Calculated properties

[DFT-PBEsol] hexagonal diamond Si [#194], at 8 GPa: K_0 = 126 GPa [measured: Si (Fd-3m) at ambient pressure: bulk modulus 97.8 GPa]
[DFT-PBEsol] macedonite (TiPbO3), biaxially strained by -2% in the (001) plane (remark: doubtful): lattice parameter c = 4.553 Å, minimum distance from Pb to its nearest neighbors = 2.469 Å [measured: unstrained TiPbO3 (tetragonal perovskite, P4mm): a = 3.904, c = 4.15 Å (298 K)]
[DFT (LDA)] rocksalt PbSe [#225]: G_VRH = 31.69 GPa, E_VRH = 80.66 GPa, C11 = 150.2 GPa, C12 = 13.56 GPa, C44 = 17.85 GPa, Poisson's ratio (Voigt–Reuss–Hill average) = 0.273 [measured: shear modulus 25.3 GPa (rock salt, ultrasonic sound velocity), Young's modulus 65.2 GPa (300 K, ultrasonic pulse-echo), C11 117.8 GPa (cubic, single crystal, 298 K), C12 19 GPa (300 K), C44 15.9 GPa (300 K), Poisson's ratio 0.29 (300 K, from measured sound speeds, ultrasonic pulse-echo)]
[DFT-r2SCAN] Pd2AuAgSn [P3m1], on the lattice of Pd2AuInSn: product of resistivity and electron mean free path along the c direction = 15.04 10⁻¹⁶ Ω m²
[DFT-PBE] trigonal Y2O3 [#164], at the lattice parameters of La2O3 (remark: doubtful): hole effective mass (harmonic mean over directions) = 1.114 mₑ
[DFT (LDA)] TiNi2Sn [Fm-3m]: average volume per atom = 13 Å3/atom [measured: volume 14.11 Å³/atom (diffraction)]
[DFT (LDA)] zincblende Si0.5Ge0.5, biaxially strained by +1% in the (001) plane, cell otherwise fixed: computed band-gap energy = 0.4 eV [measured: Si0.5Ge0.5 (alloy, amorphous): optical gap 1.45 eV (film, hydrogenated a-Si,Ge:H, about 50 at.% Ge, glow discharge, Tauc plot)]
[DFT-PBEsol] IrO2 [P42/mnm], +1.6% biaxial strain in the (001) plane: a-axis lattice constant = 4.543 Å, lattice parameter c = 3.120 Å, crystallographic density D_x = 11.56 g/cm3, average nearest-neighbour interatomic distance = 1.972 Å, minimum distance from O to its nearest neighbors = 1.972 Å, distance from oxygen to the furthest atom in its first coordination sphere = 1.993 Å [measured: unstrained IrO2 (P42/mnm): a = 4.505, c = 3.159 Å (powder); unstrained IrO2 (tetragonal, P42/mnm): density 11.66 g/cm³]
[PBE+D3(BJ)] T2-Al2MgC2, biaxially strained by -1.6% in the (11-20) plane: average volume per atom = 11 Å3/atom [measured: unstrained Al2MgC2 (P-3m1): volume 11.49 Å³/atom (298 K, diffraction)]
[PET-OMAD-S (machine-learned potential)] trigonal TiHf2C2N [#156]: lowest optical-branch frequency at the BZ center (negative for an imaginary mode) = 117.0 cm^-1
[PBE0@PBE] wurtzite BP, biaxially strained by +2.4% in the (11-20) plane: computed lowest direct bandgap = 3.940 eV [measured: BP (F-43m): smallest direct gap 4.25 eV (film, photo- and electroreflectance)]
[DFT-PBEsol] pyrite-type AuSb2, at 4 GPa: average volume per atom = 24 Å3/atom [measured: AuSb2 (Pa-3) at ambient pressure: volume 24.60 Å³/atom (diffraction)]